compound  symmetry  case  theory  net magnetic moment [μB per atom]  measured
Mo1 O8 Ta2 V1  Cm  -  DFT-HSE06  0.25  -
Ce1 O1 Sb1 Zn1  P4/nmm  -  DFT-PBEsol  0.25  -
B2 FeCo  Pm-3m  -  DFT-PBE  2.28  saturation moment per atom 2.4 μB (nearly complete atomic order)
O4 Ti1 V1  Cmmm  (010) facet, thickness t = 13.2 Å  DFT-PBEsol  0.17  -
NbMn  Cmmm  -  DFT-PBE  0.32  -
Al1 Ga2 O6 Ti1  R3  -  DFT-PBE  0.10  -
Co3Pt  Pm-3m  -  DFT-PBEsol  1.39  -
Fe3Ni2  C2/m  (001) surface, 16.5 Å film  r2SCAN+rVV10  1.98  -
C2 Co1 N2 S2  C2/m  2D sheet, layer count 1  HSEsol  0.14  -
Al1 Mn1 Y1  -  (100) thin film, approximately 10 Å thick, indexed in the ordered unit cell, with Ga on the outermost Al sites  DFT-PBE  0.89  -
Co2 Fe1  -  (0001) thin film, thickness ≈ 12 Å, indexed as {111} in the underlying cubic cell  rSCAN  2.13  -
CoPtCu5  Cm  (010) surface, 5.2 Å film  DFT-PBEsol  0.27  -
W2MoReSe8  -  sheet  DFT-r2SCAN  0.08  -
Mn1 Te2  Fd-3m  -  DFT-PBE  0.99  -
Co1 Mn1 Pd2  Pmmm  -  DFT-PBE  1.59  -
Fe1 O6 Ta2  P4_2/mnm  (100) facet, thickness t = 7.2 Å  DFT-r2SCAN  0.44  -
Cu1 Fe1  P4/mmm  -  DFT-PBE  1.28  Cu1 Fe1 (alloy, Fm-3m): saturation moment per atom 1.162 μB (0 K, saturation magnetization)
Ag1 Co2 Cu1  P4mm  (110) facet, thickness t = 7.6 Å  DFT-r2SCAN  0.94  -
La2MnGa6  -  (111) film, about 10 Å thick (on the ordered crystal's own axes), with Ge for the outermost Ga  DFT-PBE  0.34  -
CoCuAl  F-43m  (110) surface, 7.8 Å film  DFT-PBE  0.18  -
N2 Ta1 V1  P-6m2  (11-20) facet, thickness t = 5.7 Å  DFT-r2SCAN  0.19  -
Co1 Fe2 Rh1  P4/mmm  (110) facet, thickness t = 6.1 Å  PW91  2.18  -
Ge5 Mg1 Mn6 Sn1  P-6m2  -  DFT-r2SCAN  1.14  -
β-Mn2V2O7  -  (010) facet, thickness t = 12.8 Å  DFT (LDA)  0.91  -